We ran DFT-LDA on tetragonal hafnium dihydride (+0.8% equibiaxial strain in (001)) and found that its mean density of states in a window of roughly ±0.2 eV centred on E_F is 0.152 states/eV per atom, its ⟨v_F⟩ is 5.397 10⁵ m/s, its unscreened plasma energy averaged over polarisation directions is 4.128 eV, its unscreened plasma energy in the basal plane is 4.081 eV, its bare c-axis plasma frequency ω_p,c is 4.219 eV and its direction-averaged ρλ is 18.75 10⁻¹⁶ Ω m².

When D022 vanadium trialuminide is calculated with GGA-PBE (remark: doubtful), the mean density of states in a window of roughly ±0.2 eV centred on E_F is 0.206 states/eV per atom.

We ran GGA-PBEsol on B2 HfRu (Pm-3m) and found that its mean density of states in a window of roughly ±0.2 eV centred on E_F is 0.214 states/eV per atom, its ⟨v_F⟩ is 6.685 10⁵ m/s, its Voigt–Reuss–Hill shear modulus is 105.5 GPa, its E_VRH is 272.1 GPa, its single-crystal elastic constant C11 is 407.7 GPa and its single-crystal elastic constant C12 is 120.1 GPa.

We ran GGA-PBEsol on TiNbCN (R3m) and found that its mean density of states in a window of roughly ±0.2 eV centred on E_F is 0.339 states/eV per atom, its ⟨v_F⟩ is 6.430 10⁵ m/s, its unscreened plasma energy averaged over polarisation directions is 6.534 eV, its unscreened plasma energy in the basal plane is 7.099 eV, its bare c-axis plasma frequency ω_p,c is 5.223 eV and its direction-averaged ρλ is 8.367 10⁻¹⁶ Ω m².

When AlB2-type yttrium diboride (+1.5% equibiaxial strain in (10-10)) is calculated with WC, the mean density of states in a window of roughly ±0.2 eV centred on E_F is 0.339 states/eV per atom, the ⟨v_F⟩ is 5.965 10⁵ m/s, the strain energy is 6.679 meV per atom and the half-trace of the in-plane stress tensor (compression negative) is 5.989 GPa.

We ran DFT-LDA on YRu2Ge2 (I4/mmm) and found that its mean density of states in a window of roughly ±0.2 eV centred on E_F is 0.554 states/eV per atom.

When CsCl-type YZn is calculated with GGA-PBEsol, the mean density of states in a window of roughly ±0.2 eV centred on E_F is 1.160 states/eV per atom, the ⟨v_F⟩ is 2.861 10⁵ m/s, the Voigt–Reuss–Hill shear modulus is 34.41 GPa, the E_VRH is 87.91 GPa, the single-crystal elastic constant C11 is 94.87 GPa and the single-crystal elastic constant C12 is 51.28 GPa. When it is measured, the C11 is 99.7 GPa (single crystal, single-crystal measurement) and the C12 is 46.5 GPa (single crystal, single-crystal measurement).

We ran DFT-LDA on Ba2N (R-3m) (+2% biaxial strain in the (0001) plane) and found that its mean density of states in a window of roughly ±0.2 eV centred on E_F is 0.665 states/eV per atom and its ⟨v_F⟩ is 2.744 10⁵ m/s.

When NiCuGa (P3m1) (with the lattice vectors of NiCuAl) is calculated with DFT-LDA, the mean density of states in a window of roughly ±0.2 eV centred on E_F is 0.540 states/eV per atom and the ⟨v_F⟩ is 4.942 10⁵ m/s.

When C49 TiSi2 (Cmcm) is calculated with DFT-LDA, the mean density of states in a window of roughly ±0.2 eV centred on E_F is 0.260 states/eV per atom.

We ran GGA-PBE on epsilon-TiH2 (I4/mmm) (+1.12% shear strain between [001] and [110]) and found that its mean density of states in a window of roughly ±0.2 eV centred on E_F is 0.373 states/eV per atom and its ⟨v_F⟩ is 2.519 10⁵ m/s.

When Ti2AlB (P63/mmc) (with the lattice vectors of Ti2AlC) is calculated with WC, the mean density of states in a window of roughly ±0.2 eV centred on E_F is 0.750 states/eV per atom.